{"formula": "NiAs-type ZrTe", "sg": "P63/mmc", "xc": "DFT (PBEsol)", "density of states within about 0.2 eV of the Fermi level [states/eV per atom]": 0.372}
{"formula": "tetragonal O6SnSr2Ti", "sg": "P4mm", "xc": "r2SCAN0", "computed band gap [eV]": 5.96}
{"formula": "(11-20)-oriented wurtzite magnesium telluride surface", "sg": "P6_3mc", "case": "t_film = 11.4 Å", "xc": "PBE0@PBE", "electron affinity [eV]": 2.60}
{"formula": "(11-20)-oriented trigonal SSeZn2 surface", "sg": "P3m1", "case": "t_film = 7.9 Å", "xc": "DFT (PBE)", "ionization potential [eV]": 6.03}
{"formula": "(100)-oriented tetragonal AgHf2 surface", "sg": "I4/mmm", "case": "t_film = 4.8 Å", "xc": "DFT (PBE)", "surface energy [J/m²]": 1.81}
{"formula": "monoclinic Cl2N2TiZr", "sg": "P2/m", "case": "2D sheet, 2 monolayers", "xc": "PBE+D3(BJ)", "electron affinity [eV]": 5.47}
{"formula": "WAs", "sg": "P63mc", "xc": "DFT-LDA", "remark": "doubtful: it includes the strain energy of another functional's geometry", "energy of formation [eV per atom]": 0.43}
{"formula": "α-sodium disulfide", "sg": "P-62m", "xc": "HSE06@PBE", "computed smallest direct gap [eV]": 2.783}
{"formula": "tetragonal tungsten trioxide", "sg": "P4/nmm", "experimental value": "volume = 13.83 Å³/atom (diffraction)", "xc": "DFT (r2SCAN)", "volume [Å³ per atom]": 14.0}
{"formula": "Al2O3", "sg": "R-3", "case": "(11-20) surface, 7.2 Å film", "experimental value": "Al2O3 (amorphous): electron affinity = 3 eV", "xc": "DFT (PBEsol)", "electron affinity [eV]": 3.69}
{"formula": "monoclinic AlN6Sc3Y2", "sg": "C2", "xc": "DFT (r2SCAN)", "energy of formation [eV per atom]": -1.85}
{"formula": "cubic potassium hexachloropalladate(IV)", "sg": "Fm-3m", "case": "(111) slab, t_film = 17.2 Å", "xc": "DFT (r2SCAN)", "ionization potential [eV]": 7.19}
{"formula": "orthorhombic Al8As4N2PSb", "sg": "Fmm2", "xc": "DFT (r2SCAN)", "mean distance from P to its 4 nearest neighbours [Å]": 2.354}
{"formula": "trigonal MoSSe3W", "sg": "P3m1", "case": "neutral V_W center, supercell of 24 atoms", "xc": "HSEsol", "remark": "doubtful: the step to a band edge, which was taken from another method's bands, may not hold here", "computed gap between filled and empty levels [eV]": 0.000}
{"formula": "(010)-oriented α-vanadium pentoxide surface", "case": "t_film = 11.6 Å", "xc": "DFT-LDA", "surface energy [J/m²]": 0.89}
{"formula": "rhombohedral PtRh", "sg": "R-3m", "xc": "DFT (PBE)", "density of states within about 0.2 eV of the Fermi level [states/eV per atom]": 1.783, "mean Fermi velocity [10⁵ m/s]": 4.063}
{"formula": "(100)-oriented tetragonal O4SnTi surface", "sg": "I-4m2", "case": "t_film = 5.8 Å", "xc": "DFT (PBEsol)", "surface energy [J/m²]": 0.76}
{"formula": "orthorhombic vanadium(III) oxychloride", "sg": "Pmmn", "case": "2D sheet, 1L", "xc": "PBE+D3(BJ)", "mean distance to the nearest neighbour [Å]": 2.082, "lattice constant a [Å]": 3.324}
{"formula": "CdHgAsI", "sg": "R3m", "case": "neutral I vacancy, 28-atom cell, from the pure elements", "xc": "DFT (PBE)", "defect formation energy [eV]": 2.00}
{"formula": "α-calcium fluoride", "experimental value": "volume = 13.59 Å³/atom (diffraction)", "xc": "revPBE", "volume [Å³ per atom]": 14.4}
{"formula": "(11-20)-oriented trigonal Pb3S2Se surface", "sg": "P-3m1", "case": "t_film = 8.6 Å", "xc": "hybrid DFT (HSE06)", "electron affinity [eV]": 3.15}
{"formula": "In2AlAsN2", "sg": "Cm", "xc": "PET-MAD-S 1.6 (machine-learned potential)", "bulk modulus [GPa]": 110}
{"formula": "GeSi2", "sg": "P-3m1", "case": "Ga substituting for Ge, 1 in 8", "xc": "optB88-vdW", "remark": "doubtful: it includes the strain energy of another functional's geometry", "substitution energy [eV]": 0.43}
{"formula": "tetragonal NiPtSi", "sg": "I-4m2", "case": "neutral Ni_Si center, relative to the pure elements, supercell of 24 atoms", "xc": "DFT (PBE)", "defect formation energy [eV]": 2.33}
{"formula": "Zr2Al", "sg": "I4/mcm", "case": "(101) surface, 16.9 Å film", "xc": "DFT (r2SCAN)", "density of states within about 0.2 eV of the Fermi level [states/eV per atom]": 1.034}
{"formula": "CoPdNi", "sg": "P3m1", "case": "(11-20) surface, 3.9 Å film", "xc": "DFT (PBEsol)", "surface energy [J/m²]": 2.24}
{"formula": "tetragonal HfS4Si4Zr3", "sg": "I4mm", "case": "neutral Si_i center, relative to the pure elements, supercell of 24 atoms", "xc": "DFT (r2SCAN)", "defect formation energy [eV]": 5.21}
{"formula": "rhombohedral magnesium thioaluminate", "sg": "R-3m", "xc": "r2SCAN+D4", "hole mass (harmonic mean over directions) [m_e]": 0.953}
{"formula": "(110)-oriented tetragonal PbSe5Sn4 surface", "sg": "I4/mmm", "case": "t_film = 9.0 Å", "xc": "r2SCAN+rVV10", "remark": "doubtful: it includes the strain energy of another functional's geometry", "surface energy [J/m²]": 0.34}
{"formula": "cubic cesium thallium trichloride", "sg": "Fm-3m", "xc": "DFT (PBEsol)", "energy of formation [eV per atom]": -1.36}
{"formula": "tetragonal GeSi3", "sg": "P-4m2", "xc": "hybrid DFT (HSE06)", "computed widest gap near the Fermi level [eV]": 0.906, "computed gap between filled and empty levels [eV]": 0.906}
{"formula": "orthorhombic CdO6Sr5", "sg": "Pmmm", "case": "neutral Li_i center, relative to the pure elements, supercell of 24 atoms", "xc": "PET-OMat-S (machine-learned potential)", "defect formation energy [eV]": 0.79}